Calculated properties

formula & symmetry & theory & compression modulus [GPa] & lab value \\
\hline
Cu2NiTeO6 & Ibca & r²SCAN+U & 167 & - \\
sodium iron phosphate (NaFePO$_4$) & Pnma, orthorhombic & r²SCAN+rVV10 & 100 & - \\
WMo$_7$(P$_2$O$_7$)$_8$ & P$\bar{1}$, triclinic & r²SCAN+U & 60 & - \\
tetragonal dimolybdenum boride & I4/mcm, tetragonal & r²SCAN & 305 & bulk modulus 310 GPa (powder, XRD in a diamond anvil cell to 40 GPa) \\
MnAl3 & P-1 & r²SCAN & 83 & - \\
Ag$_2$ZnGeTeS$_3$ & P1, triclinic & r²SCAN+rVV10 & 52 & - \\
alpha-bismuth selenide & - & r²SCAN+rVV10 & 34 & bulk modulus 32.9 GPa (powder, equation-of-state fit) \\
CrMnB$_3$ & Cmcm, orthorhombic & r²SCAN & 233 & - \\
wurtzite-stannite copper cadmium tin sulfide & - & r²SCAN & 71 & - \\
BaLa4O6 & Cmcm & r²SCAN & 107 & - \\
hexagonal Sc$_3$In & - & r²SCAN & 68 & - \\
Cd$_3$Se$_2$S & Cc, monoclinic & r²SCAN & 54 & - \\
ScWB$_4$ & Immm, orthorhombic & r²SCAN & 271 & - \\
Cu$_2$ZnSiTe$_2$Se$_2$ & C2, monoclinic & r²SCAN & 62 & - \\
Mo3Se3Br & R-3 & r²SCAN & 39 & - \\
LiBeBO$_3$ & P2$_1$/c, monoclinic & r²SCAN+rVV10 & 102 & - \\